DFT results

Task: estimate the AM05 result for NbO₂ in I4₁/amd.
Answer: calculated band gap 0.00 eV
As measured, NbO2 (I41/a) has a band gap of 0.88 eV.

Task: estimate the r2SCAN result for IrCu in P-6m2 (+2.25% (0001) biaxial strain, out-of-plane dimension fixed).
Answer: calculated band gap 0.00 eV

Q: What does PBEsol give for Cr₄C₃N in Pm-3m (remark: not the ground state)?
A: The calculated band gap is 0.00 eV.

Task: estimate the revTPSS result for γ-WO₃ (uniaxially strained by -0.8% along [001]) (remark: doubtful: the cells may differ in a second way, such as a distortion that only some of them made, so their differences needn't come from the stated change).
Answer: calculated band gap 1.34 eV
In experiments on unstrained WO3 (monoclinic, P21/c), the band gap is 2.8 eV.

Task: estimate the PW91 result for CdZn₅S₆ in Cm (biaxial ε∥ = +2.4%, (100) plane).
Answer: calculated band gap 1.75 eV

Task: estimate the r2SCAN0 result for NbP in I4₁md (biaxial ε∥ = +1.5%, (110) plane).
Answer: calculated band gap 0.00 eV
Measurements on unstrained NbP (non-centrosymmetric tetragonal, I41md) find a band gap of 0 eV (metallic, no gap).

Task: estimate the PBE+D4 result for CaIrO3-type Ga₂O₃.
Answer: calculated band gap 1.43 eV
Measurements on Ga2O3 (C2/m) find a band gap of 4.8 eV (approximate).

Task: estimate the GW (G0W0@LDA) result for cubic perovskite BaZrO₃ (uniaxially strained by +2.4% along [111]).
Answer: calculated band gap 4.76 eV
When unstrained BaZrO3 (cubic perovskite, Pm-3m) is measured, the band gap is 4.8 eV (powder, UV-visible spectroscopy).

Q: What does PBE0@PBE give for Te₂As₂S in C2/m (biaxial ε∥ = +2.4%, (100) plane) (remark: doubtful: the step to a band edge, which was taken from another method's bands, may not hold here)?
A: The calculated band gap is 1.02 eV.

Task: estimate the HSE06 result for GaP in P63mc (on the lattice of GaAs).
Answer: calculated band gap 1.43 eV
Experimentally, GaP (wurtzite, P63mc) has a band gap of 2.13 eV (nanostructure, 4 K).

Q: What does HSE06@PBE give for cubic perovskite LiBaF₃?
A: The calculated band gap is 8.90 eV.
In the lab, it shows an optical gap of 10.08 eV (single crystal, VUV absorption edge).

Q: What does vdW-DF-C09 give for PtSn₄ in Ccce?
A: The calculated band gap is 0.00 eV.
When PtSn4 (Ccce) is measured, the band gap is 0 eV (orthorhombic PtSn4 type, metallic, no gap).

Q: What does r2SCAN give for SbAsTa₂O₈ in P1?
A: The calculated band gap is 2.78 eV.

Task: estimate the HSEsol result for SnC8Si in P1 (P1 order with 80% unlike pairs).
Answer: calculated band gap 1.39 eV

Q: What does HSE06@PBE give for ZnHgS₂ in P-4m2 (constrained to the CdHgS₂ lattice)?
A: The calculated band gap is 1.23 eV.

Task: estimate the PBE result for Hg₄ZnSe₅ in R3m (uniaxially strained by +1% along [0001]).
Answer: calculated band gap 0.00 eV

Task: estimate the PBE0@PBE result for InGa₅N₆ in Cm (biaxial ε∥ = +1%, (001) plane).
Answer: calculated band gap 3.03 eV

Q: What does LDA give for a sheet of La2O2Bi2Se3S?
A: The calculated band gap is 0.67 eV.

Q: What does r2SCAN+rVV10 give for SnHfO₄ in P-42₁m?
A: The calculated band gap is 3.27 eV.

Task: estimate the WC result for Pt9Al2Ge in P-3m1.
Answer: calculated band gap 0.00 eV

Q: What does HSE06 give for rhombohedral BiFeO₃?
A: The calculated band gap is 3.33 eV.

Q: What does HSE06 give for Cd₂Sc₂AlGaO₈ in Pm?
A: The calculated band gap is 3.57 eV.

Q: What does LDA give for zinc-blende CdS (biaxial ε∥ = +1%, (001) plane)?
A: The calculated band gap is 1.09 eV.
In experiments on unstrained CdS (sphalerite, F-43m), the band gap is 2.42 eV (298 K).

Task: estimate the HSEsol result for B1 LaN (under +4.5% shear between [110] and [001]).
Answer: calculated band gap 0.69 eV